At the r²SCAN+rVV10 level, InGeTe3 (No. 162) shows a theoretical band gap of 0.7 eV.

At the r²SCAN+rVV10 level, YHfSnN3 (No. 8) shows a net magnetic moment of 0.0 μB per atom.

At the r2SCAN level, Ba2ZnO3 (No. 63) (spin-paired calculation) shows a volume of 18 Å³ per atom. Measurements on Ba2ZnO3 (C2/c) find a volume of 17.36 Å³/atom (diffraction).

According to r²SCAN+U, Li10Fe6V(PO4)8 (No. 1) (remark: the magnetic order is undecided) has a largest atomic moment of 3.48 μB, a magnetisation of 0.06 T and a lead of parallel spins over the best other order of -10 meV per magnetic atom.

According to r²SCAN+rVV10, OsSb2O7 (No. 9) has a largest atomic moment of 0.81 μB, a magnetisation of 0.00 T, a size of the spin polarisation at Fermi level of 0.00 % and a lead of parallel spins over the best other order of -103 meV per magnetic atom.

According to r2SCAN, MnRu (No. 187) has a volume of 14 Å³ per atom.

At the r2SCAN level, Mg4TiN4 (No. 2) shows a volume of 12 Å³ per atom.

At the r²SCAN+rVV10 level, Rb2PdCr2Te4 (No. 69) shows a shear modulus of 10 GPa and a Young's modulus of 26 GPa.

At the r2SCAN level, Sc6Ni3P4S2 (No. 63) shows a volume of 16 Å³ per atom.

At the optB86b-vdW level, Mg2Si2Te3 (R-3m) shows a formation energy of -0.4 eV per atom.

According to r2SCAN, Sc2WO5 (No. 25) has a net magnetic moment of 0.0 μB per atom.

At the r²SCAN+U level, Mn2SiO5 (No. 15) shows a formation energy of -2.4 eV per atom.

At the r²SCAN+rVV10 level, YZrAsS5 (P-1) shows a volume of 20 Å³ per atom.

At the r2SCAN level, AgAlO2 (No. 10) shows a formation energy of -1.9 eV per atom.

At the diffusion Monte Carlo on cohesion (with LDA's fixed nodes) level, YScO3 (No. 161) shows a cohesive energy by diffusion Monte Carlo of 7.20 eV per atom.

According to TASK, Ca2SnS4 (Cmmm) has a theoretical excess of the least direct gap over the band gap in TASK of 0.02 eV.